Calculations on L12 MgAg₃ (+1% biaxial strain in the (001) plane) with optB88-vdW yield a lowest optical phonon at the zone centre (negative if imaginary) of 97.45 cm⁻¹. With MACE-MPA-0 (machine-learned potential), we obtain for Mn₂Si₅ (P4/mmm) a volume of 14 Å³/atom. With GFN1-xTB (tight binding), we obtain for WMo3S8 (Imm2) (remark: doubtful: it relaxed to a cell whose proportions differ from the given one's by over 8%) a lowest optical phonon at the zone centre (negative if imaginary) of 21.68 cm⁻¹. Calculations on PbSi4C3Ge2 (P3m1) with rVV10 yield a volume of 16 Å³/atom. Measurements on unstrained SiC (3C, F-43m) find a smallest direct gap of 6.0 eV (298 K). With r2SCAN meta-GGA, we obtain for 33R-SiC (+3% uniaxial strain along [11-20]) a calculated smallest direct gap of 3.484 eV. With DFT (PBEsol), we obtain for Sr₂TiRuO₆ (P4/mmm) (-1.2% biaxial strain in the (100) plane) (remark: doubtful) a volume of 12 Å³/atom. Measurements on unstrained ZnAl2O4 (Fd-3m) find a volume of 9.44 Å³/atom (diffraction). With revPBE, we obtain for ZnAl₂O₄ spinel (-3% biaxial strain in the (001) plane) a volume of 10 Å³/atom. With DFT (PBEsol), we obtain for tetrataenite (FeNi) (-1% biaxial strain in the (001) plane) (remark: doubtful) an energy relative to the unstrained cell of 2.140 meV/atom. With WC, we obtain for PbFI (P4/nmm) (remark: doubtful: it relaxed to a cell whose proportions differ from the given one's by over 8%) a hole mass (harmonic mean over directions) of 0.831 m_e. As measured, HgTe (F-43m) has a volume of 33.50 Å³/atom (diffraction). With DFT (PBEsol), we obtain for wurtzite HgTe a volume of 35 Å³/atom. Calculations on Be₁₅Gd₆Pd₈ (Fm3̄m) with PBE+U yield a net magnetic moment of 1.6 μB/atom. Calculations on ThMoB₄ (Cmmm) with PET-MAD-S 1.6 (machine-learned potential) yield a formation energy of -0.7 eV/atom. With DFT (PBE), we obtain for ordered Si₀.₅Sn₀.₅ (P6₃/mmc) a density of states within about 0.2 eV of the Fermi level of 0.550 states/eV per atom, a mean Fermi velocity of 9.780 10⁵ m/s and an energy relative to the Cm structure of 249.6 meV/atom. Calculations on VW₃S₂Se₆ (Pm) with PBE+D3(BJ) yield a mean distance from the V site to its 6 nearest neighbours of 2.475 Å. With rVV10, we obtain for MoReTe4 (P-6m2) (at 3 GPa) (remark: doubtful: the k-mesh, or the interpolation on it, may be too coarse) a density of states at the Fermi level of 0.642 states/eV per atom. With rSCAN, we obtain for ordered AlP₀.₇₅As₀.₂₅ (Amm2) (+1.2% uniaxial strain along [010]) a hole mass (harmonic mean over directions) of 0.354 m_e, an energy relative to the unstrained cell of 1.223 meV/atom and a uniaxial stress, positive in tension of 1.549 GPa.